First-principles data

According to revPBE, rocksalt lead telluride has a mean atomic volume of 36.2 Å3/atom. Experiment gives PbTe (Fm-3m) a volume of 33.60 Å³/atom (diffraction).
At the DFT (PBEsol) level, orthorhombic Ba$_{3}$Al$_{2}$Si$_{2}$ (Immm) ((100) biaxial strain, ε = -1.5%) shows a mean atomic volume of 29.7 Å3/atom. Experiment gives unstrained Ba3Al2Si2 (Immm) a volume of 29.86 Å³/atom (diffraction).